Calculated properties

r2SCAN+rVV10 gives Cs2KLuSb2 [Ibam, no. 72] a c-axis hole mass m_h,c of 0.45 m0 and a hole effective mass along [100] of 3.0 m0. r²SCAN predicts that Ba2Mg3In5 [P-4m2] has a Bader volume averaged over Ba sites of 30.3 Å^3, a Bader volume averaged over Mg sites of 10.3 Å^3 and a Bader volume averaged over In sites of 41.2 Å^3. r2SCAN+U predicts that cobalt orthovanadate (Co3V2O8) [Cmc21, no. 36] has a bulk modulus B of 132 GPa. Experimentally, Co3V2O8 (Cmce) has a bulk modulus of 122 GPa (powder, high-pressure X-ray diffraction to 9.3 GPa). r²SCAN gives Mg3TeO6 [P21/c] a density-of-states mass of conduction electrons of 0.44 m0, a conduction-band effective DOS at 300 K of 7.4e+18 cm^-3, an energy distance from the lowest conduction band to the next of 1.11 eV, an effective hole mass of 5.7 m0, a m*_DOS,h of 11 m0 and a valence band effective density of states N_v at 300 K of 9e+20 cm^-3.